LiAuGe in F-43m, #216 was studied in DFT-PBEsol, where its ωln equals 8.3 meV, its intrinsic London penetration depth equals 35 nm, its coherence length ξ of the defect-free superconductor equals 351 nm, its relative width of the superconducting gap distribution on the Fermi surface equals 11 % and its electron–phonon coupling constant times mean square phonon energy equals 164 meV².

half-Heusler ScRhTe was studied in DFT (r2SCAN), where its electron band mass equals 0.57 mₑ.

Ge2SiO6 in P-31m, #162 was studied in DFT (r2SCAN), where its magnetization M equals 0.00 μ_B/atom.

Within hybrid DFT (HSE06), Ca4Cu3In2P5 in P-6m2 is found to have a ΔEf of -0.85 eV per atom.

NaTl2YCl6 in Fm-3m, #225 was studied in r2SCAN+rVV10, where its magnetization M equals 0.00 μ_B/atom.

RuGaAl in P4/nmm, #129 was studied in r2SCAN+rVV10, where its mean atomic volume equals 13.7 Å³/atom.

Within rev-vdW-DF2, MgNH in P4/nmm, #129 is found to have a mean atomic volume of 11.2 Å³/atom. As measured, MgNH (P6/m) has a volume of 11.87 Å³/atom (300 K, diffraction).

ThSnH in Cmcm was studied in DFT (r2SCAN), where its magnetization M equals 0.00 μ_B/atom.

Within DFT (r2SCAN), CsGeI3 in R3m, #160 is found to have an electronic part of the relative permittivity (εel) of 6.82.

Fe2IrZn in P4/mmm was studied in DFT (r2SCAN), where its site magnetic moment (max.) equals 3.06 μB, its Js equals 0.00 T, its magnitude of the spin polarization at the Fermi level equals 0.0 % and its E(lowest non-FM order) − E(FM) equals -92 meV per magnetic atom.

NaInGeTe4 in I-4, #82 was studied in r2SCAN+rVV10, where its density ρ equals 4.91 g/cm³ and its energy of cohesion equals 2.97 eV per atom.

NaBaRh4As4 in Cmmm was studied in r2SCAN+rVV10, where its density ρ equals 7.14 g/cm³, its energy relative to competing phases equals -9 meV atom⁻¹, its energy of cohesion equals 4.66 eV per atom and its density of states at the Fermi level equals 0.36 per eV per atom.

CdAlSbTe in Pmn21, #31 was studied in DD-r2SCANH with spin-orbit coupling, where its Eg^dir − Eg (DD-r2SCANH) equals 0.00 eV.

Within DFT (r2SCAN), LiPt2Zn in P4/mmm, #123 is found to have a density ρ of 14.37 g/cm³, an energy relative to competing phases of 13 meV atom⁻¹, an energy of cohesion of 4.24 eV per atom and a density of states at the Fermi level of 0.26 per eV per atom.

CaCu2As2 in I4/mmm, #139 was studied in DFT (r2SCAN), where its density ρ equals 5.91 g/cm³, its energy relative to competing phases equals 28 meV atom⁻¹, its energy of cohesion equals 3.68 eV per atom and its density of states at the Fermi level equals 0.34 per eV per atom.

Within DFT (r2SCAN), RhSi2P2 in C2/c, #15 is found to have a ΔEf of -0.36 eV per atom.

Within derived from G₀W₀@r2SCAN, defect stannite CdIn2Te4 (start: r²SCAN) is found to have a computed absolute deviation of the G₀W₀ quasiparticle gap from 1.7 eV of 0.12 eV.

Sr2Mg3Al in P63/mmc was studied in r2SCAN, from the optical spectrum, where its plasma frequency of the Drude term equals 3.06 eV.

Lu3In in Pm-3m, #221 was studied in DFT (r2SCAN), where its solar-weighted absorptance of a planar surface equals 39 %, its Q_LSP (−ε′/ε″) at 532 nm equals 0.73, its reflectivity R(λ = 532 nm) equals 61 %, its visible light transmittance of a film 10 nm thick equals 32 % and its ΔR between polarizations at 532 nm equals 0 points.

Within r2SCAN+rVV10, BaYCuSe3 in Cmcm is found to have an electron band mass of 0.58 mₑ.

ordered Ge0.5Si0.5Sb0.5P1.5 in Pnma, #62 (temperature: 300, bands: hse06, carriers: holes, doping: 19) was studied in phonons at Γ and the response to a field (r2SCAN+rVV10), where its total (electronic + ionic) dielectric constant passed to AMSET equals 11.4 and its effective PO phonon energy ħω_PO equals 34 meV.

BiTaO4 in P-1, #2 was studied in hybrid DFT (HSE06), where its computed direct band gap equals 4.27 eV, its computed band gap with SOC equals 3.86 eV, its density ρ equals 9.19 g/cm³ and its energy relative to competing phases equals 12 meV atom⁻¹. When it is measured, the band gap is 3.06 eV (powder, UV-vis diffuse reflectance) and the band gap is 2.77 eV (powder, UV-visible diffuse reflectance). When BiTaO4 (phase not stated) is measured, the density is 9.149 g/cm³ (from XRD lattice parameters).

Within r2SCAN+D4, CuHS in P-3m1 is found to have a density ρ of 3.92 g/cm³ and an energy relative to competing phases of 77 meV atom⁻¹.

Sn2SeS3 in R-3m was studied in r2SCAN+rVV10, where its computed Kane energy at the minimum direct band gap equals 0.00 eV and its computed offset of the absorption edge above Eg equals 0.84 eV.